sillenite-type Bi<sub>12</sub>GeO<sub>20</sub>; HSEsol; orientation-averaged shear modulus G 35.5 GPa; Young's modulus of a randomly oriented polycrystal 90.2 GPa; effective isotropic Poisson ratio 0.271; elastic modulus C<sub>11</sub> 137 GPa; elastic modulus C<sub>12</sub> 30.2 GPa; elastic modulus C<sub>13</sub> 30.2 GPa [experimental value: shear modulus 32 GPa, Young's modulus 82 GPa, Poisson's ratio 0.28, C11 126 GPa, C12 30.5 GPa (point group 23, single crystal)]
Cu<sub>3</sub>Ba<sub>2</sub>O<sub>4</sub>Cl<sub>2</sub> (I4/mmm, no. 139); PBE0; unit-cell parameter a 5.507 Å; unit-cell edge length c 14.157 Å [experimental value: a = 5.514, c = 13.824 Å (polycrystal, 298 K, XRD Rietveld refinement)]
spinel Cr<sub>2</sub>ZnSe<sub>4</sub>; r2SCAN0; calculated E<sub>g</sub>^dir 2.40 eV [experimental value: optical gap 1.28 eV (at room temperature, by optical measurement, on a single crystal)]
monoclinic copper(II) oxide (C2/c, no. 15); AM05 (remark: without LO-TO splitting); highest phonon wavenumber at q = 0 (without LO–TO splitting) 539 cm-1 [experimental value: highest zone-centre phonon 625 cm⁻¹ (monoclinic (tenorite), powder, 300 K, Raman spectroscopy)]
layered perovskite SRO214; r2SCAN+D4; bulk elastic modulus 149 GPa
perovskite rubidium cobalt trifluoride; GGA-PBE (remark: the highest of several); longitudinal-optical (LO) phonon frequency at the Brillouin zone center 412 cm-1
rock-salt ytterbium(II) sulfide (Fm-3m, no. 225); BEEF-vdW (remark: the same as its TO mode, since it is a metal in this method); longitudinal-optical (LO) phonon frequency at the Brillouin zone center 194 cm-1 [experimental value: zone-centre LO phonon 272 cm⁻¹ (IR)]
LiZnPO4 (Cc); LDA; average volume per atom 11.4 Å3/atom [experimental value: volume 12.02 Å³/atom (diffraction)]
SnCdTl<sub>2</sub>Se<sub>4</sub> (I-42m, no. 121); vdW-DF3-opt2; ΔH<sub>f</sub> -0.44 eV atom⁻¹
Ga<sub>3</sub>Nd<sub>3</sub>Ge<sub>2</sub>O<sub>10</sub>S<sub>3</sub> (P-62c, no. 190); rVV10; unit-cell parameter a 10.178 Å; unit-cell edge length c 7.427 Å [experimental value: a = 10.016, c = 7.337 Å (hexagonal, single crystal)]
indium metal (In) (I4/mmm, no. 139); vdW-DF-cx; average volume per atom 25.8 Å3/atom [experimental value: volume 25.49 Å³/atom (diffraction)]
PbO-type iron monotelluride; BLYP (remark: it relaxed far from the starting structure); Fe spin moment 2.49 μ_B [experimental value: ordered moment 2.3 μB (for Fe, approximate)]